With r2SCAN, we obtain for a neutral O vacancy (site 5 of 6) in Hf3ZrO8 (space group Amm2) (24-atom cell, from the pure elements) (remark: doubtful: it includes the strain energy of another functional's geometry) a formation energy of 6.79 eV.

Calculations on CuO (space group P42/mmc) with PBEsol yield a volume of 10.7 Å³ per atom. When CuO (C2/c) is measured, the volume is 10.13 Å³/atom (diffraction).

With LDA, we obtain for the (11-20) facet of AlGaNP (space group P3m1) (thickness t = 7.0 Å) an ionization energy of 5.42 eV.

Calculations on a sheet of BP with PBE+D4 yield an electron affinity of 4.42 eV.

With PBE, we obtain for a neutral Co vacancy in Na2CoSnO4 (space group C2/m) (32-atom cell) a net spin moment of the cell of 9 μB and a largest spin moment on one atom of 2.569 μB.

With LDA, we obtain for a N substitutional on O in montroydite (HgO) (space group Pnma) (substitution level 1/16) a net spin moment of the cell of 1 μB and a largest spin moment on one atom of 0.798 μB.

Calculations on LiAg2In2 (space group R-3m) with r2SCAN yield a density of states within about 0.4 eV of the Fermi level of 0.229 states/eV per atom.

Calculations on the (11-20) facet of Al2GaSb3 (space group P3m1) (thickness t = 6.5 Å) with PBEsol yield a mean distance to the nearest neighbour of 2.654 Å, a distance between the film's outermost nuclei of 4.883 Å and a shortest distance between two atoms of 2.634 Å.

Calculations on the (11-20) facet of SnPb (space group R-3m) (thickness t = 5.1 Å) with PBE yield a density of states within about 0.2 eV of the Fermi level of 0.768 states/eV per atom.

Calculations on Al2Ga2PdGe (space group R3m) with PBE yield a density of states within about 0.2 eV of the Fermi level of 0.300 states/eV per atom.

With PBE, we obtain for SnSi5 (space group P2/m) a calculated gap between filled and empty levels of 0.000 eV.

With PBE, we obtain for Ge substituting for In in In (space group Fm-3m) (1 in 27) a substitution energy of 0.44 eV.

With rev-vdW-DF2, we obtain for an isolated sheet of ordered CrSe0.5Te0.5 (space group P4mm) (3-layer stack) a largest spin moment on one atom of 0.373 μB.

Calculations on BiSr4Sb (space group I4mm) with PET-OMat-S (machine-learned potential) yield a volume of 39.2 Å³ per atom.

With PBEsol, we obtain for a Cu substitutional on Ag in CrAgSe2 (space group R3m) (substitution level 1/7) a net spin moment of the cell of 21 μB and a largest spin moment on one atom of 2.936 μB.

Calculations on the (110) facet of zinc blende InSb (thickness t = 6.9 Å) with r²SCAN+rVV10 yield an electron affinity of 4.48 eV. In the lab, it shows an electron affinity of 4.59 eV (single crystal, (110) face, photoelectric threshold minus gap).

Calculations on the (010) facet of ordered CaSn0.5Ge0.5 (space group Amm2) (thickness t = 7.1 Å) with PBE yield a work function of 3.45 eV.

Calculations on Zn4Cd8Se5S3Te4 (space group P1) with r2SCAN yield an electron effective mass of 0.12 electron masses.

Calculations on the (10-10) facet of hexagonal PbPt (thickness t = 3.7 Å) with PBE yield a density of states within about 0.2 eV of the Fermi level of 0.584 states/eV per atom.

With PBE, we obtain for an isolated sheet of HfGe3Se6S2 (remark: doubtful: the cell and its end members may not have kept one structure) an energy of mixing from Ge2Se3S and Hf2Se3S as such sheets of 79.27 meV/atom.

Calculations on Zn2Cd4SeSTe4 (space group C2) with LDA yield a density of 5.896 g/cm³, a mean distance to the nearest neighbour of 2.570 Å, a lattice constant a of 6.081 Å, a lattice constant b of 18.31 Å, a lattice constant c of 6.081 Å and a β of the conventional cell of 90.60 °.

Calculations on a Se substitutional on P in Al4PAs2Sb (space group Pmm2) (substitution level 1/4) with PBEsol (remark: doubtful) yield a net spin moment of the cell of 0.259 μB and a largest spin moment on one atom of 0.005 μB.

Calculations on the (11-20) facet of BiAgS2 (space group R-3m) (thickness t = 8.0 Å) with HSE06@PBE yield a calculated smallest direct gap of 1.509 eV.

With PET-OMat-S (machine-learned potential), we obtain for B1 VC a volume of 9.0 Å³ per atom. In experiments on it, the volume is 9.14 Å³/atom (diffraction).